When CrLi5Br8 (#65) is calculated with r²SCAN (remark: the magnetic order is undecided), the largest atomic moment is 2.87 μB, the magnetisation is 0.11 T and the lead of parallel spins over the best other order is 0.0 meV per magnetic atom. When Mn2TiMoO6 (P1) is calculated with r²SCAN+U, the largest atomic moment is 4.15 μB, the magnetisation is 0.00 T and the lead of parallel spins over the best other order is -42 meV per magnetic atom. We ran r²SCAN on MoF3 (#190) and found that its largest atomic moment is 1.45 μB, its magnetisation is 0.00 T and its lead of parallel spins over the best other order is -145 meV per magnetic atom. Experiment gives MoF3 (distorted ReO3 type, R-3c) an ordered moment of 3 μB (for Mo). We ran r²SCAN+rVV10 on FeSr4O5 (#63) and found that its largest atomic moment is 3.23 μB, its magnetisation is 0.00 T and its lead of parallel spins over the best other order is -127.4 meV per magnetic atom. We ran r²SCAN on Fe2CuLiS4 (#31) and found that its largest atomic moment is 3.40 μB, its magnetisation is 0.00 T and its lead of parallel spins over the best other order is -469 meV per magnetic atom. We ran HSE06 on zinc blende MnS and found that its largest atomic moment is 4.30 μB, its magnetisation is 0.00 T and its lead of parallel spins over the best other order is -120 meV per magnetic atom. Experimentally, it has an ordered moment of 5 μB (β, zinc blende, for Mn). We ran r²SCAN+U on Fe2Na7O2F9 (#12) and found that its largest atomic moment is 3.94 μB, its magnetisation is 0.00 T and its lead of parallel spins over the best other order is -28 meV per magnetic atom. When V3Fe4O12 (#1) is calculated with r²SCAN+U, the largest atomic moment is 3.91 μB, the magnetisation is 1.00 T and the lead of parallel spins over the best other order is -56.9 meV per magnetic atom. We ran r²SCAN+rVV10 on β-TiCl3 (P63/mcm) and found that its largest atomic moment is 0.55 μB, its magnetisation is 0.00 T and its lead of parallel spins over the best other order is -32 meV per magnetic atom. When Mn2CuSrO6 (#12) is calculated with r²SCAN, the largest atomic moment is 2.49 μB, the magnetisation is 0.00 T and the lead of parallel spins over the best other order is -16 meV per magnetic atom. We ran r²SCAN on HfZrP (P63mc) and found that its largest atomic moment is 0.05 μB, its magnetisation is 0.05 T and its size of the spin polarisation at Fermi level is 42 %. When CoFeMnAs (#216) is calculated with PBE, the largest atomic moment is 2.86 μB, the magnetisation is 1.24 T, the size of the spin polarisation at Fermi level is 100 % and the lead of parallel spins over the best other order is 111 meV per magnetic atom. We ran r²SCAN on UO (#166) and found that its largest atomic moment is 1.69 μB, its magnetisation is 0.86 T, its size of the spin polarisation at Fermi level is 50 % and its lead of parallel spins over the best other order is 18 meV per magnetic atom. When Al2Au2U (#164) is calculated with r²SCAN, the largest atomic moment is 2.50 μB, the magnetisation is 0.00 T, the size of the spin polarisation at Fermi level is 0.0 % and the lead of parallel spins over the best other order is -34 meV per magnetic atom. We ran r²SCAN+U on BiMn7O12 (Cm) and found that its largest atomic moment is 3.50 μB, its magnetisation is 1.55 T, its size of the spin polarisation at Fermi level is 100 % and its lead of parallel spins over the best other order is 18 meV per magnetic atom. When FeCoOsGe (F-43m) is calculated with r²SCAN, the largest atomic moment is 3.11 μB, the magnetisation is 1.14 T, the size of the spin polarisation at Fermi level is 100 % and the lead of parallel spins over the best other order is 166.1 meV per magnetic atom. We ran PBE on Na3MnAsCl2 (P4/nmm) and found that its largest atomic moment is 3.41 μB, its magnetisation is 0.00 T and its lead of parallel spins over the best other order is -424 meV per magnetic atom. We ran r²SCAN on Co4MgY4Li (#127) and found that its largest atomic moment is 1.57 μB, its magnetisation is 0.00 T, its size of the spin polarisation at Fermi level is 0.0 % and its lead of parallel spins over the best other order is -7 meV per magnetic atom. We ran r²SCAN on VO (#12) and found that its largest atomic moment is 1.46 μB, its magnetisation is 0.00 T and its size of the spin polarisation at Fermi level is 0.0 %. We ran r²SCAN on Cr2TiSe4 (C2/m) and found that its largest atomic moment is 3.16 μB, its magnetisation is 0.66 T, its size of the spin polarisation at Fermi level is 100 % and its lead of parallel spins over the best other order is 26 meV per magnetic atom. When MnCaGe (#189) is calculated with r²SCAN (remark: the magnetic order is undecided), the largest atomic moment is 4.19 μB and the size of the spin polarisation at Fermi level is 7 %. Measurements on MnCaGe (P4/nmm) find an ordered moment of 3.34 μB (powder, for Mn, neutron diffraction). When V3ScO6 (#146) is calculated with r²SCAN+rVV10, the largest atomic moment is 1.44 μB, the magnetisation is 0.00 T and the lead of parallel spins over the best other order is -5 meV per magnetic atom. When K2Fe2O7B2 (#150) is calculated with r²SCAN, the largest atomic moment is 3.57 μB, the magnetisation is 0.00 T and the lead of parallel spins over the best other order is -196 meV per magnetic atom. When FePS4 (C2/m) is calculated with r²SCAN+rVV10, the largest atomic moment is 3.62 μB, the magnetisation is 0.00 T and the lead of parallel spins over the best other order is -160 meV per magnetic atom.